Measurements on AlF3 (R-3c) find a band gap of 11.0 eV (approximate value). Calculations on α-AlF3 (space group R-3c) (no spin) with r²SCAN yield a theoretical band gap of 9.08 eV.

Calculations on the (110) surface of η-Nb3Ni2Si with r²SCAN (remark: on the Ni side of (110)) yield a DFT-r2SCAN reaction barrier for H2O dissociation starting from the free molecule and clean surface of 0.00 eV.

Calculations on hexagonal Gd2O3 (space group P-3m1) with an estimate of Ce³⁺'s light (PBEsol ΔSCF and a learned potential's force constants, scaled to measurement) yield an estimated photon energy of 5d → 4f emission from trivalent cerium of 2.94 eV.

With HSE06+D3, we obtain for trigonal CuPtSbS2 (space group P3m1) a formation energy per atom of -0.37 eV/atom.

Calculations on triclinic SrV4O10 (space group P-1) with the spin-polarised Bethe-Salpeter equation (on G0W0's levels from HSE06) yield a lowest d-d exciton energy (BSE) of 1.06 eV.

With r²SCANh, we obtain for triclinic Zn8Ti7OsN16 (space group P1) a volume per atom of 11.9 A^3/atom.

With r²SCAN, we obtain for the (110) surface of orthorhombic AgAlO2 (space group Pna21) (remark: from the mean of two faces 0.8 eV apart) a semilocal EA of 4.98 eV and an ionisation energy I at the semilocal level of 6.24 eV.

Calculations on triclinic Ca4TiSn3Si4O20 (space group P-1) with r²SCAN+rVV10 yield a formation energy per atom of -2.95 eV/atom.

With r²SCAN, we obtain for orthorhombic Sc2Zn3Ga3 (space group Pmmm) a density ρ of 6.25 g/cm^3, a ΔE vs. competing phases of 32 meV per atom, a cohesive energy E_c of 3.08 eV/atom and a total density of states (TDOS) at E_F of 0.38 per eV per atom.

With r²SCAN, we obtain for the (111) surface of L12 Mn3Sb (space group Pm-3m) (remark: on (111), next to Mn) a kinetic barrier to dissociation of surface-bound NH3 with the r2SCAN meta-GGA of 1.06 eV, a DFT-r2SCAN reaction barrier for NH3 dissociation starting from the free molecule and clean surface of 0.51 eV, an energy of dissociatively adsorbed NH3 with adjacent fragments, using the r²SCAN functional of -1.46 eV and a TS energy for NH3 bond scission calculated with the r2SCAN meta-GGA of 0.508 eV.

With r²SCAN+U, we obtain for tetragonal Sr7Cu8MgO16 (space group I-4m2) a maximum local moment m_max of 0.54 μ_B and a spontaneous magnetization of 0.00 T.

Calculations on tetragonal FeGa2Al6 (space group P4/nbm) with r²SCAN yield a formation energy per atom of 0.01 eV/atom.